DFT results

| Formula | Symmetry | Case | Functional | Remark | Result | experiment |
|---|---|---|---|---|---|---|
| Ru₂VTa | P4/mmm | -0.75% biaxial strain in the (001) plane | WC | - | density of electronic states g(E) within roughly 0.2 eV on either side of the Fermi level 0.908 states/eV per atom; mean magnitude of the group velocity on the Fermi surface 3.683 10⁵ m/s | - |
| L10 PtNi | - | - | SCAN | - | density of electronic states g(E) within roughly 0.2 eV on either side of the Fermi level 0.872 states/eV per atom; mean magnitude of the group velocity on the Fermi surface 4.651 10⁵ m/s; DOS spin polarization near EF -54.93 %; largest on-site spin moment 0.968 Bohr magnetons | Ni0.5Pt0.5 (alloy, Fm-3m): ordered moment 0.28 μB (for Ni, magnetic diffuse neutron scattering) |
| Ga | Cmce | +3.6% biaxial strain in the (100) plane | rSCAN | - | density of electronic states g(E) within roughly 0.2 eV on either side of the Fermi level 0.205 states/eV per atom | - |
| InAgAu₂ | Pmm2 | +1.2% shear strain between [001] and [100] | GGA-PBE | - | density of electronic states g(E) within roughly 0.2 eV on either side of the Fermi level 0.262 states/eV per atom; mean magnitude of the group velocity on the Fermi surface 11.52 10⁵ m/s | - |
| Co₃RuGeSi₃ | R3 | -1.5% biaxial strain in the (0001) plane | GGA-PBEsol | - | density of electronic states g(E) within roughly 0.2 eV on either side of the Fermi level 0.593 states/eV per atom; DOS spin polarization near EF -30.94 %; largest on-site spin moment 0.275 Bohr magnetons | - |
| AgMo | Cmmm | - | GGA-PBEsol | - | density of electronic states g(E) within roughly 0.2 eV on either side of the Fermi level 0.654 states/eV per atom; mean magnitude of the group velocity on the Fermi surface 5.909 10⁵ m/s; Voigt–Reuss–Hill shear modulus 55.95 GPa; Young's modulus (Voigt–Reuss–Hill average) 153.2 GPa; Poisson's ratio (Hill) 0.370; polycrystalline longitudinal sound velocity 5.018 km s⁻¹ | - |
| IrTiSi₂ | Pmn2₁ | - | revPBE | - | density of electronic states g(E) within roughly 0.2 eV on either side of the Fermi level 0.532 states/eV per atom | - |
| NbVC₂ | P6̄m2 | -4.5% biaxial strain in the (0001) plane | AM05 | - | density of electronic states g(E) within roughly 0.2 eV on either side of the Fermi level 0.893 states/eV per atom; mean magnitude of the group velocity on the Fermi surface 2.859 10⁵ m/s; largest on-site spin moment 0.000 Bohr magnetons | - |
| B2 NiAl | Pm-3m | +1.2% uniaxial strain along [001] | GGA-PBE | - | density of electronic states g(E) within roughly 0.2 eV on either side of the Fermi level 0.416 states/eV per atom; mean magnitude of the group velocity on the Fermi surface 6.954 10⁵ m/s; E(ε) − E(0) 0.722 meV/atom; longitudinal stress in uniaxial tension (+) or compression (−) 1.411 GPa | - |
| CuGeSb₂Te₅ | P3m1 | - | PBE+SOC | - | density of electronic states g(E) within roughly 0.2 eV on either side of the Fermi level 0.476 states/eV per atom | - |
| HgIr₃N | Pm3̄m | - | PW91 | - | density of electronic states g(E) within roughly 0.2 eV on either side of the Fermi level 0.862 states/eV per atom | - |
| SnZrTe₄ | - | 2D sheet | GGA-PBE | - | density of electronic states g(E) within roughly 0.2 eV on either side of the Fermi level 0.345 states/eV per atom | - |
| SrNbO3 | P4/mbm | - | GGA-PBEsol | - | density of electronic states g(E) within roughly 0.2 eV on either side of the Fermi level 0.242 states/eV per atom | - |
| RbCs | P4/mmm | +3% biaxial strain in the (100) plane | DFT-LDA | - | density of electronic states g(E) within roughly 0.2 eV on either side of the Fermi level 1.010 states/eV per atom; mean magnitude of the group velocity on the Fermi surface 4.621 10⁵ m/s; E(ε) − E(0) 3.047 meV/atom; average in-plane stress (σxx + σyy)/2 (tensile > 0) 0.168 GPa | - |
| HfZrNb2N4 | Pmm2 | +2% biaxial strain in the (001) plane | r2SCAN+rVV10 | - | density of electronic states g(E) within roughly 0.2 eV on either side of the Fermi level 0.420 states/eV per atom | - |
| GePb₄C₄Sn | Imm2 | - | GGA-PBE | - | density of electronic states g(E) within roughly 0.2 eV on either side of the Fermi level 0.152 states/eV per atom | - |
| TiWS₃Se | P3m1 | at 6 GPa | DFT-LDA | - | density of electronic states g(E) within roughly 0.2 eV on either side of the Fermi level 0.300 states/eV per atom | - |
| Ti₃HfSi₄ | Pm | +2% biaxial strain in the (001) plane | GGA-PBEsol | - | density of electronic states g(E) within roughly 0.2 eV on either side of the Fermi level 0.301 states/eV per atom; E(ε) − E(0) 10.56 meV/atom; average in-plane stress (σxx + σyy)/2 (tensile > 0) 5.503 GPa | - |
| NbTa₅ | P2/m | +1% biaxial strain in the (001) plane | r2SCAN+rVV10 | - | density of electronic states g(E) within roughly 0.2 eV on either side of the Fermi level 1.250 states/eV per atom | - |
| chromium | Im3̄m | - | r²SCAN | doubtful | density of electronic states g(E) within roughly 0.2 eV on either side of the Fermi level 0.628 states/eV per atom; mean magnitude of the group velocity on the Fermi surface 5.512 10⁵ m/s | - |
| Zr2Fe | I4/mcm | +0.5% uniaxial strain along [100] | r²SCAN | - | density of electronic states g(E) within roughly 0.2 eV on either side of the Fermi level 0.875 states/eV per atom; E(ε) − E(0) 0.115 meV/atom; longitudinal stress in uniaxial tension (+) or compression (−) 0.363 GPa | - |
| Pt₃Fe₃TaSc | P4̄m2 | +2% biaxial strain in the (001) plane | AM05 | - | density of electronic states g(E) within roughly 0.2 eV on either side of the Fermi level 0.690 states/eV per atom; DOS spin polarization near EF -86.25 %; largest on-site spin moment 2.176 Bohr magnetons | - |
| NaBaP₆ | Cm | +3.38% shear strain between [001] and [010] | RPBE+D3 | - | density of electronic states g(E) within roughly 0.2 eV on either side of the Fermi level 0.195 states/eV per atom | - |
| copper indium oxide | P3m1 | on the lattice of CuGaO2 | GGA-PBEsol | - | density of electronic states g(E) within roughly 0.2 eV on either side of the Fermi level 0.430 states/eV per atom; mean magnitude of the group velocity on the Fermi surface 2.146 10⁵ m/s | - |